Pd5Cu5B2 (F-43m): calculated and measured properties

Volume: lab: 12.15 Å³/atom (293 K, diffraction) | calculated: DFT (r2SCAN) 12.12 Å³/atom
Lattice constant a: lab: 10.527 Å (293 K, diffraction) | calculated: DFT (r2SCAN) 10.52 Å